formula & symmetry & case & measured & functional & remark & result \\
\hline
Pd₄TaW & P4/mmm & - & - & DFT (r2SCAN) & - & ρph(300 K) in the ab plane 12.71 μΩ cm; c-axis ρe-ph at room temperature 22.64 μΩ cm; EPC constant λ 0.534; mean free path le of conduction electrons at room temperature 7.242 nm \\
Ga₄PAs₂Sb & I4̄ & uniaxially strained by -3% along [110], zero transverse strain & - & hybrid DFT (HSE06) & - & theoretical Eg^dir 1.117 eV; strain energy per atom 9.640 meV/atom; stress along the uniaxial loading direction (positive for tension) -4.470 GPa \\
SnPb₂MgSe₄ & C2/m & under 2 GPa pressure & - & hybrid DFT (HSE06) & - & length of lattice vector a 13.90 angstrom; lattice constant b 4.159 angstrom; c-axis lattice parameter 7.246 angstrom; calculated density 7.036 g cm⁻³; mean nearest-neighbour (NN) spacing 2.847 angstrom; shortest Pb–neighbor distance in the first coordination shell 2.951 angstrom \\
Au₃Fe & Pmmn & - & - & hybrid DFT (HSE06) & - & ΔHf -0.1 eV/atom \\
Si & Ia-3 & +1.2% uniaxial strain along [111] & - & Stillinger-Weber (force field) & - & strain energy per atom -0.512 meV/atom; stress along the uniaxial loading direction (positive for tension) -0.689 GPa \\
Al₂Pt₅La & I4/mmm & - & - & DFT (PBEsol) & - & ΔHf -1.0 eV/atom \\
MoNiAl2 & Fm-3m & +1% biaxial strain in the (001) plane & - & DFT (r2SCAN) & without LO-TO splitting & maximum zone-center phonon frequency (no LO-TO splitting) 332 1/cm \\
ScBrI₂ & P2₁/m & - & - & DFT (r2SCAN) & - & calculated density 3.787 g cm⁻³; mean nearest-neighbour (NN) spacing 2.808 angstrom; length of lattice vector a 9.717 angstrom; lattice constant b 3.732 angstrom; c-axis lattice parameter 10.28 angstrom; β (conventional cell) 117.0 ° \\
Rb2NaMgF6 & Fm-3m & - & - & DFT (PBEsol) & - & polycrystalline longitudinal sound velocity 4.260 km s⁻¹; transverse elastic wave velocity in the polycrystal 2.316 km s⁻¹; ΘD (elastic) 310.3 K \\
Ga₂B₅As₂Sb₅ & R3m & - & - & DFT (r2SCAN) & without LO-TO splitting & maximum zone-center phonon frequency (no LO-TO splitting) 628 1/cm \\
RuMnTi₂ & Fm3̄m & - & - & rMS-RPBEl & - & magnetization M 0.1 μ_B/atom \\
Ba3V2O8 & R-3m & -1% biaxial strain in the (0001) plane & unstrained Ba3V2O8 (R-3m): band gap 3.8 eV (powder, diffuse reflectance) & DD-r2SCANH & - & theoretical E_gap 6.7 eV \\